First-principles data

When MoB (I41/amd) is calculated with HSE, the theoretical band gap Eg is 0.00 eV. When it is measured, the band gap is 0 eV (α, metallic, no gap).
We ran r²SCAN on the (100) surface of Ba2MgAsSb (Cmc21) (9.5 Å film) and found that its theoretical band gap Eg is 1.02 eV.
We ran HSE12s on InPdZr6(100) (I4/mmm, #139) (8.8 Å film) and found that its theoretical band gap Eg is 0.00 eV.
When Nb (Fd-3m) is calculated with WC, the theoretical band gap Eg is 0.00 eV. Experiment gives Nb (phase not stated) a band gap of 0 eV (a metal, no gap).
We ran HSE on Hf3MoRu2(110) (P4/mmm, #123) (11.4 Å film) and found that its theoretical band gap Eg is 0.00 eV.
When ordered YCd0.5Mg0.25Zn0.25AsO (I-42m, #121) is calculated with HSE, the theoretical band gap Eg is 1.73 eV.
We ran HSE on Fe2Ge2Yb(100) (I4/mmm, #139) (5.8 Å film) and found that its theoretical band gap Eg is 0.00 eV. In experiments on bulk Fe2Ge2Yb (I4/mmm), the band gap is 0 eV (a metal, no gap).
When Co3Ru(10-10) (P-3m1, #164) (4.4 Å film) is calculated with HSE, the theoretical band gap Eg is 0.00 eV.
We ran GGA-PBEsol on Ni2Ru2W (Fmm2, #42) and found that its theoretical band gap Eg is 0.00 eV.
We ran LDA+SOC on Fe3Si4 (C2/m, #12) and found that its theoretical band gap Eg is 0.00 eV.
We ran r²SCAN on anti-CdI2-type CTa2(11-20) (7.7 Å film) and found that its theoretical band gap Eg is 0.00 eV. As measured, bulk CTa2 (P-3m1) has a band gap of 0 eV (a metal, no gap).
When Pt8Ga (I4/mmm) is calculated with HISS, the theoretical band gap Eg is 0.00 eV.
We ran HSE on the (100) surface of K2PdS2 (Immm) (10.8 Å film) and found that its theoretical band gap Eg is 0.87 eV.
When the (110) surface of Cu2SnSSe2 (Cmc21) (17.6 Å film) is calculated with r²SCAN, the theoretical band gap Eg is 0.31 eV.
When the (11-20) surface of LiO (P-6m2) (7.8 Å film) is calculated with r2SCAN+D4, the theoretical band gap Eg is 1.77 eV. Experimentally, bulk LiO (P63/mmc) has an optical gap of 3.0 eV (powder, 295 K, UV/Vis diffuse reflectance).
When a slab cut parallel to the (100) plane of In2O5Sr2 (about 14 Å thick (on the ordered crystal's own axes), with Pb for the outermost Sr) is calculated with HISS, the theoretical band gap Eg is 3.64 eV.